Calculated properties

trigonal Al5InSbAs5 (space group P3m1, trigonal) / HSE06 / effective mass of electrons 0.18 m_e
triclinic KRbH2S2O6 (space group P1, triclinic), under uniaxial strain of -3% in the [001] direction / HSE06 / largest S–ligand distance in the first coordination shell 1.619 Å / mean transverse normal strain 0.794 %
InGa2Al3As6 (space group P3m1), +1.6% uniaxial strain along [11-20] / PBEsol / effective mass of electrons 0.09 m_e
beta-tetrathiafulvalene (C6H4S4) / rVV10 / V/N 14.1 Å^3/atom; vs measured: volume = 14.46 Å³/atom (100 K, diffraction)
rhombohedral Pd2LaCd (space group R-3m, rhombohedral) / LDA / reflectance at 589 nm 43.49 % / refractive index at a wavelength of 589 nm 2.219 / k (589 nm) 2.312 / refractive index at a wavelength of 193 nm 1.003 / k (193 nm) 1.742
tetragonal Pt4CoFe3 (space group P4/mmm, tetragonal) / r2SCAN (remark: doubtful: it includes the strain energy of another functional's geometry) / formation energy -0.28 eV per atom
rhombohedral Sc4CdSb4Se (space group R3m, rhombohedral), at the lattice parameters of CdAl4Sb4Se / r2SCAN / mean nearest-neighbour (NN) spacing 2.641 Å / average Sc-site bond length (4 nearest neighbors) 2.687 Å
cubic HfPbS3 (space group Pm-3m, cubic) / HLE16 (remark: doubtful) / reciprocal of the direction-averaged inverse hole effective mass 0.977 m_e